tetragonal HfNb₄N₅ (I4/mmm), under an applied pressure of 3 GPa; PW91; electronic DOS in a window of about ±0.2 eV centered on the Fermi energy: 0.374 states/eV per atom
rhombohedral Ru₂Cu₃ (R3̄m), -1% isotropic strain within the (0001) plane; DFT-PBEsol; out-of-plane strain ε⊥ for the (0001) orientation: 0.709 %
alpha′-NaV₂O₅, geometry optimized from Pmmn; DFT-r2SCAN; formation enthalpy: -2.6 eV per atom
fcc Ir (Fm-3m); LAK; electronic DOS in a window of about ±0.4 eV centered on the Fermi energy: 0.921 states/eV per atom
Al2PSb (P3m1); DFT-PBE; a-axis length: 4.131 Å; c-axis lattice parameter: 6.831 Å; ρ: 3.400 g cm⁻³; mean nearest-neighbor separation: 2.471 Å
cubic Al₃Co (Pm3̄m); DFT-PBE (remark: without LO-TO splitting); highest-frequency Γ mode without LO–TO splitting: 394 cm⁻¹
cubic KMgF₃ (potassium magnesium trifluoride) (Pm3̄m), constrained to the KMnF₃ lattice; DFT-PBEsol; theoretical band gap Eg: 5.9 eV
monoclinic Hf₂TiMoC₄ (C2/m), uniaxially strained by -1.5% along [010]; DFT-PBEsol; volume: 11 Å³ per atom
monoclinic CoPdSi₂ (P2₁), +1% biaxial strain in (001), no Poisson relaxation; DFT-PBE; electronic DOS in a window of about ±0.2 eV centered on the Fermi energy: 0.454 states/eV per atom; energy difference ΔE with respect to the unstrained lattice: 2.917 meV/atom; mean in-plane normal stress in the tension-positive convention: 3.674 GPa
orthorhombic AlCl₃ (aluminum trichloride) (Cmcm); PET-MAD-S 1.6 (machine-learned potential); volume: 24 Å³ per atom; vs lab value: AlCl3 (C2/m): volume 22.09 Å³/atom (diffraction)
PtSe2, sheet, +4% uniaxial strain in its plane, at right angles to a shortest lattice vector, other dimensions held; HSE06@PBE; ionization potential: 6.1 eV
hexagonal AlB₃N₄ (P6̄m2); rev-vdW-DF2 (remark: doubtful); direction-averaged hole mass mh (harmonic mean): 1.243 m₀
FeCSe3 (R-3c); DFT-PBEsol; electronic DOS in a window of about ±0.2 eV centered on the Fermi energy: 0.485 states/eV per atom; spin polarization P close to the Fermi level: 6.73 %; largest local magnetic moment (spin contribution): 1.381 Bohr magnetons
YScO3 (Pm-3m); DFT-PBE (remark: doubtful: it includes the strain energy of another functional's geometry); formation enthalpy: -3.1 eV per atom
Heusler MnFe₂Al; DFT (LDA) (remark: not the ground state); Fermi-surface average of vF: 1.061 10⁵ m/s; largest local magnetic moment (spin contribution): 2.018 Bohr magnetons
La2Au4AgGa (R-3m); PW91; electronic DOS in a window of about ±0.2 eV centered on the Fermi energy: 0.525 states/eV per atom